Calculated properties

- tetragonal Co2NiSi6 (I4/mmm, tetragonal): r2SCAN meta-GGA average volume per atom 12.7 Å³ per atom
- tetragonal Cu2PbPAs (P4mm, tetragonal), at 4 GPa: PET-OMat-S (machine-learned potential) average volume per atom 19.9 Å³ per atom
- monoclinic Y2AlBN4 (Cm, monoclinic), at 2.5 GPa: MACE-MPA-0 (machine-learned potential) average volume per atom 13.1 Å³ per atom
- WZ aluminium arsenide: GGA-PBE average volume per atom 23.6 Å³ per atom; vs measured: AlAs (F-43m): volume = 22.67 Å³/atom (diffraction)
- hexagonal SiGe (P63/mmc, hexagonal): GFN1-xTB (tight binding) average volume per atom 18.6 Å³ per atom
- monoclinic MgZnO2 (C2/m, monoclinic): DFT-LDA average volume per atom 12.0 Å³ per atom
- cubic trisodium oxybromide (Pm-3m, cubic): PET-OMAD-S (machine-learned potential) average volume per atom 18.9 Å³ per atom
- AlW (Cmm2): GGA-PBEsol average volume per atom 15.4 Å³ per atom